Simulation summary

Sr2AlTaSe6 (space group C2/m); MACE-MPA-0 (machine-learned potential) (remark: without LO-TO splitting); highest zone-center phonon frequency: 240 cm-1
ReO3-type aluminum trifluoride; SCAN; calculated band gap: 8.61 eV; vs experimental value: AlF3 (R-3c): band gap 11.0 eV (approximate value)
CoFe (space group P-3m1), (10-10)-plane biaxial strain: -1.5%; DFT (PBEsol) (remark: doubtful); density of states within about 0.4 eV of the Fermi level: 1.333 states/eV per atom; largest spin moment on one atom: 1.350 μB; energy relative to the unstrained cell: 7.533 meV/atom; mean in-plane stress, positive in tension: -7.583 GPa; vs experimental value: unstrained CoFe (ordered CsCl type, Pm-3m): ordered moment 3.05 μB (for Fe, approximate)
PtPdSe2S2 (space group P21/c), (001)-plane biaxial strain: +0.8%; DFT (PBE) (remark: doubtful: it relaxed to a cell whose proportions differ from the given one's by over 8%); volume: 24.1 Å³/atom
LaZnAsO (space group P4/nmm), under 4 GPa pressure; HSE06 hybrid DFT; calculated smallest direct gap: 1.179 eV; vs experimental value: LaZnAsO (tetragonal ZrCuSiAs-type, P4/nmm) at ambient pressure: band gap 1.5 eV (quoted from earlier work)
Sr3CaPtO6 (space group R-3c); DFT (PBE) (remark: without LO-TO splitting); highest zone-center phonon frequency: 564 cm-1
Hf2Si3N5 (space group I4/mmm); DFT (PBEsol); formation energy: -0.70 eV/atom
gallium (Ga) (space group Cmce), (001)-plane biaxial strain: -2.4%; RPBE; lowest optical phonon at the zone centre (negative if imaginary): 58.31 cm⁻¹
AlH2F (space group P4/mmm); DFT (PBE); volume: 10.6 Å³/atom
Pb2SiN2Cl2 (space group C2/m), under 4 GPa pressure; rVV10; volume: 19.5 Å³/atom
sodium tantalum oxide (NaTaO3) (space group R3c); DFT (PBE); volume: 12.2 Å³/atom; vs experimental value: NaTaO3 (Pnma): volume 11.74 Å³/atom (diffraction)
Hf3Nb2O10 (space group I4/mmm); DFT-LDA; density of states within about 0.4 eV of the Fermi level: 0.545 states/eV per atom